Computed values

[rev-vdW-DF2] orthorhombic GeS (Pnma), sheet, 2 layers (remark: doubtful): cleavage energy = 0.5 J/m²
[PBE+D3(BJ)] Cd2ZnSe3 (I-4m2), (100) face, 6.4 Å thick film (remark: doubtful: it includes the strain energy of another functional's geometry): surface energy = 0.5 J/m²
[PBEsol] Ba2CaWO6 (I4/m), neutral O monovacancy (6-fold site), 30-site supercell: largest shift of a host atom = 0.111 Å
[HSE06] KF, (110) film, about 11 Å thick, with Ag for the outermost K: computed band gap = 3.9 eV
[SevenNet-l3i5 (machine-learned potential)] Co3Ge2 (P-6m2), (11-20) face, 3.9 Å thick film: surface energy = 1.4 J/m²
[PBEsol] TiRuTe (F-43m), (110) face, 6.4 Å thick film: electron affinity = 3.9 eV
[r²SCAN] GaAlAsP (Cm): energy of mixing from GaAlAs2 and GaAlP2 in the Cm structure = 2.200 meV/atom
[HSE06@PBE] PtSiS (P213), (001) surface, 11.7 Å film: ionization potential = 6.0 eV
[r²SCAN] WMo3Te8 (Pmm2) (remark: doubtful): mean electron mass = 0.49 electron masses
[MS2] thenardite (Na2SO4), Pt replacing Na, substituted fraction x = 1/8: net spin moment of the cell = 1 μB, largest spin moment on one atom = 0.764 μB
[RPBE] CoNiSi4 (P4/mmm), neutral interstitial H atom, pure-element reservoirs, 24-atom supercell (remark: doubtful: it includes the strain energy of another functional's geometry): defect formation energy = 1.4 eV
[PBE+D3(BJ)] VBrCl (Cm), neutral Br monovacancy, pure-element reservoirs, 36-atom supercell: defect formation energy = 3.7 eV
[PBEsol] ZrN (Immm): density of states within about 0.4 eV of the Fermi level = 0.325 states/eV per atom, Drude plasma energy (mean over directions) = 8.898 eV, resistivity times mean free path, ρλ (mean over directions) = 6.619 10⁻¹⁶ Ω m² [measured: ZrN (Fm-3m): plasma energy 7.35 eV (film, 295 K, Drude-Lorentz fit to published optical spectra)]
[PBEsol] WC-type NbN (P-6m2), Cl replacing N, substituted fraction x = 1/18: lattice constant a = 2.956 Å, lattice constant c = 2.878 Å, mean distance from the doped site to its 6 nearest neighbours = 2.335 Å, change in volume per atom = 2.345 %
[LDA] Ag2AlGaTe4 (I-4) (remark: doubtful: it includes the strain energy of another functional's geometry): energy of mixing from AgGaTe2 and AgAlTe2 in the I-42d structure = 0.981 meV/atom
[PBE+U] CsRbNi2Cl6 (P-6m2): largest spin moment on one atom = 1.742 μB
[HSE06@PBE] GaAlAs2 (Pmn2_1), (110) face, 3.6 Å thick film: computed smallest direct gap = 0.702 eV
[HSE06@PBE] BaPbS2 (R-3m), (11-20) face, 6.5 Å thick film: electron affinity = 2.7 eV
[PBE] ZrGeO4 (Cmmm): hole mass (harmonic mean over directions) = 1.739 m_e
[PBE] Li2SnN2 (P-3m1), neutral Sn vacancy, 45-atom cell, from the pure elements (remark: doubtful: it includes the strain energy of another functional's geometry): defect formation energy = 6.0 eV
[PBEsol] Ga2AlPAs2 (Cm): mean electron mass = 0.09 electron masses
[r²SCAN] W2MoSi6 (C222), neutral W-on-Mo antisite, 36-atom cell: mean outward shift of the defect site's first shell of neighbours = 0.003 Å, largest shift of a host atom = 0.006 Å
[PBEsol] Rb2CdI2Cl2 (I4/mmm): density = 4.098 g/cm³, mean distance to the nearest neighbour = 2.944 Å, lattice constant a = 5.287 Å, lattice constant c = 17.63 Å, mean distance from Cl to its nearest neighbour = 2.644 Å, mean distance from I to its nearest neighbour = 2.887 Å
[PBEsol] Sn3GeO8 (Pmmm), neutral Sn vacancy (site 1 of 3), 24-atom cell: mean outward shift of the defect site's first shell of neighbours = 0.113 Å, largest shift of a host atom = 0.155 Å
[HSE06] Ge2STe (Cm), (010) face, 11.9 Å thick film: computed band gap = 1.1 eV
[PBE+D3(BJ)] WMoS4 (Pmma), sheet, 1 layer: electron affinity = 4.0 eV
[PBE] La2SO6 (C2/c), (001) face, 4.0 Å thick film: electron affinity = 1.3 eV
[SCAN] Al5P4As (Imm2), (100) surface, 7.8 Å film: ionization potential = 6.0 eV
[PBE] GeSi9 (Cm), neutral Si vacancy (site 7 of 9), 30-atom cell: mean outward shift of the defect site's first shell of neighbours = -0.174 Å, largest shift of a host atom = 0.309 Å
[vdW-DF-cx] MgCd3Se2TeS (Pm) (remark: doubtful: it includes the strain energy of another functional's geometry): energy of mixing from MgCd3Se2Te2 and MgCd3Se2S2 in the Pm structure = 9.850 meV/atom
[PBE0@PBE] wurtzite MgTe (P6_3mc), (11-20) face, 9.1 Å thick film: ionization potential = 6.8 eV
[LDA] MgZnO2 (P3m1): computed band gap = 1.6 eV [measured: Mg0.5Zn0.5O (alloy): band gap 4.5 eV (film, metastable solid solution)]